Calculated properties

Rb6Pb6Ti4Si2O21 (P-31m) by DD-r2SCANH with spin-orbit coupling -> computed energy gap 5.3 eV
Mo3N4 (Pm-3m) by PBEsol -> computed energy gap 0.0 eV
MnAlTi5TaO16 (Cmm2) by r2SCAN+U -> computed energy gap 1.5 eV
PbHfS3 (Pnma) by HSEsol -> computed energy gap 1.6 eV
Rb2MgSiTe2Se2 (P21212) by r2SCAN+rVV10 -> computed energy gap 2.3 eV
CaMgPCl (P63mc) by HSE06 -> computed energy gap 3.0 eV
LaCdPSe (P-3m1) by r2SCAN+rVV10 -> computed energy gap 1.8 eV
RbNaDy2O4 (P63mc) by HSE06 (remark: 4f levels left out) -> computed energy gap 5.3 eV
HfRu(CN)6 (Fm-3m) by HSE06 -> computed energy gap 3.8 eV
MgGa2Te4 (R-3m) by HSE06+D3 -> computed energy gap 0.8 eV
GaAlO3 (C2/m) by HSE06 -> computed energy gap 5.2 eV [lab value: GaAlO3 (alloy, R-3c): band gap 6.45 eV (film, XPS energy-loss onset)]
MgIn2Te3 (R3m) by r2SCAN+rVV10 -> computed energy gap 0.0 eV
SrSc7In7TiF48 (P1) by r2SCAN0 -> computed energy gap 7.1 eV
Li4HgTeO6 (C2) by G0W0 with spin-orbit coupling -> computed energy gap 3.5 eV
Ba35GdSnGe15O4 (Pm) by HSE06 -> computed energy gap 0.0 eV
PbGe8Si7S32 (P-4) by r2SCANh -> computed energy gap 2.6 eV
AgCu2VTe4 (P-42m) by HSE06 -> computed energy gap 1.1 eV
Ag2S (Pn-3m) by HSE06 -> computed energy gap 2.7 eV [lab value: Ag2S (P21/c): band gap 1.1 eV (approximate value)]
Ba4Ti3O10 (C2/c) by r²SCAN -> computed energy gap 4.7 eV
Gd12YCu3O24 (P-1) by HSE06 -> computed energy gap 2.4 eV
Zr4Pb2C3 (R-3m) by r²SCAN -> computed energy gap 0.0 eV
Sc2Ga5AlO12 (P21) by r²SCAN -> computed energy gap 4.2 eV
Sc3Au3Sb4 (I-43d) by HSE06 -> computed energy gap 0.8 eV
ZnGa2GeN4 (Pmn21) by HSE06 -> computed energy gap 3.2 eV [lab value: ZnGa2GeN4 (alloy, P63mc): band gap 3.02 eV]
B2TeF6 (P3121) by HSE06 -> computed energy gap 2.7 eV
Cs2TeI6 (Fm-3m) by HSE06 -> computed energy gap 1.9 eV [lab value: optical gap 1.52 eV (optical)]
GaAs2O6 (P63) by HSE06 -> computed energy gap 4.2 eV
TlMg11Se8S4 (P1) by HSEsol -> computed energy gap 1.1 eV
GdSb17As6S36 (Pm) by HSE06 -> computed energy gap 1.4 eV
Fe2Pt3Al (P21/m) by r²SCAN -> computed energy gap 0.0 eV
HfZr4N (C2/c) by HSE06 -> computed energy gap 0.0 eV
W2Ni2B2H (Amm2), spin-unpolarized by r²SCAN -> computed energy gap 0.0 eV